First-principles data

## Ga5N3Sb2 [R3m]
GGA-PBEsol results
cell volume per atom: 16.4 Å³/atom

## Mg2Hg2SSe3 [P3m1]
GGA-PBEsol results
cell volume per atom: 26.7 Å³/atom

## V6Mo [R-3]
HSE results
cell volume per atom: 13.3 Å³/atom

## BrFr6IO2 [P-6m2, No. 187]
PET-MAD-S 1.6+D3(BJ) (machine-learned potential) results
cell volume per atom: 41.4 Å³/atom

## Ag2AuInSn2 [P-4m2, No. 115]
r2SCAN+rVV10 results
cell volume per atom: 23.0 Å³/atom

## BaCuSr2 [P4mm, No. 99]
GGA-PBEsol results
cell volume per atom: 38.8 Å³/atom

## Al4O7Sr [C2/c, No. 15], (001) biaxial strain, ε = -1%
rigid-ion Morse (force field) results
cell volume per atom: 12.4 Å³/atom
measured: unstrained Al4O7Sr (C2/c): volume 13.03 Å³/atom (diffraction)

## B2 YZn [Pm-3m, No. 221], pressure: 0.5 GPa
r²SCAN results
cell volume per atom: 22.4 Å³/atom
measured: YZn (Pm-3m) at ambient pressure: volume 22.56 Å³/atom (diffraction)

## wurtzite AsIn
DFT-LDA results
cell volume per atom: 27.2 Å³/atom
measured: AsIn (F-43m): volume 27.79 Å³/atom (diffraction)

## Au2BaO3SeSi [P1, No. 1]
SevenNet-0 (machine-learned potential) results
cell volume per atom: 21.0 Å³/atom

## BaMn2Sb2 [Fmmm, No. 69]
GGA-PBEsol results
cell volume per atom: 25.1 Å³/atom

## CdZn4S3Se2 [R3m]
DFT-LDA results
cell volume per atom: 21.0 Å³/atom